Simulation summary

* CuAlCr₄S₈ (F4̄3m), neutral V_S defect (next to 3 Cr and 1 Cu), periodic cell with 28 atoms: DFT (PBE) (remark: doubtful: the moment doesn't fit the electron count, so bands are partly filled on this k-mesh) net spin magnetisation per cell 25.24 μ_B, largest local magnetic moment (spin contribution) 3.208 μ_B
* Pb6S5Se (P-3m1): hybrid DFT (HSE06) theoretical minimum direct band gap 0.736 eV
* ordered Ge₀.₁Si₀.₉ (R3m), P_Si defect (site 9 of 9), sublattice concentration 1/36: DFT (LDA) a-axis length 3.841 Å, length of lattice vector c 46.63 Å, average bond length at the dopant site (4 nearest neighbors) 2.334 Å, per-atom volume change ΔV/V_0 -0.645 %
* Ir₄Pt₂NiPdSi₈ (Cm): DFT (r2SCAN) DOS within ~0.4 eV of E_F 0.194 states/eV per atom
* thallium lead triiodide (TlPbI₃) (Cmcm), (110) slab, 4.4 Å thick: HSE03 theoretical minimum direct band gap 2.156 eV; vs experiment: bulk TlPbI3 (Cmcm): band gap = 2.25 eV (single crystal)
* ordered In₀.₅Ga₀.₅Se (P3̄m1), 2D sheet, 4-layer stack: PBE0@PBE ionization potential (IP) 6.09 eV
* titanium (Ti), thin (112̄0)-oriented layer, ca. 7 Å thick: DFT (PBEsol) (remark: doubtful) DOS within ~0.2 eV of E_F 1.086 states/eV per atom
* Al₃NPAs (P3m1), (112̄0) slab, 7.3 Å thick: WC electron affinity (EA) 3.86 eV
* Mg2Cd2S2TeSe (Cmm2): PET-OMAD-S (machine-learned potential) excess enthalpy over a mechanical mixture of Pmm2 MgCdSSe and Pmm2 MgCdSTe 5.629 meV/atom
* K₃B₂Ta₂NbO₁₂ (Amm2), neutral V_O defect (site 4 of 7), 40-atom host supercell, chemical potentials taken from the elemental phases: SCAN (remark: doubtful: it includes the strain energy of another functional's geometry) formation energy 6.11 eV
* Mo2C (Pbcn): DFT (PBE) a-axis length 4.751 Å, cell length b 6.060 Å, length of lattice vector c 5.221 Å, mass density 9.010 g/cm³, mean nearest-neighbour distance 2.102 Å, min. internuclear distance 2.102 Å; vs experiment: a = 4.737, b = 6.032, c = 5.202 Å (powder XRD, on the paper's own axes), density = 9.18 g/cm³ (β, orthorhombic)
* Cu₆SbAsSe₈ (Amm2): DFT (r2SCAN) average nearest-neighbor distance around As (CN = 4) 2.481 Å
* ordered Mg₀.₅Zn₀.₅Sn₀.₂₅Ge₀.₇₅O₃ (R3): DFT (PBEsol) (remark: doubtful: it includes the strain energy of another functional's geometry) formation energy per atom -1.91 eV/atom
* WSSe (Cm), 2D sheet, layer number N = 1: r2SCAN+D3(BJ) electron affinity (EA) 3.73 eV
* scandium orthotantalate (ScTaO₄) (I4̄m2), F_O defect (next to 1 Sc and 2 Ta), x_F = 12.5%: DFT (PBEsol) (remark: doubtful) net spin magnetisation per cell 0.280 μ_B, largest local magnetic moment (spin contribution) 0.098 μ_B
* sphalerite (zinc(II) sulfide), (110) slab, 5.7 Å thick: PBE+D3(BJ) (remark: doubtful: it includes the strain energy of another functional's geometry) E_surf 0.83 J m⁻²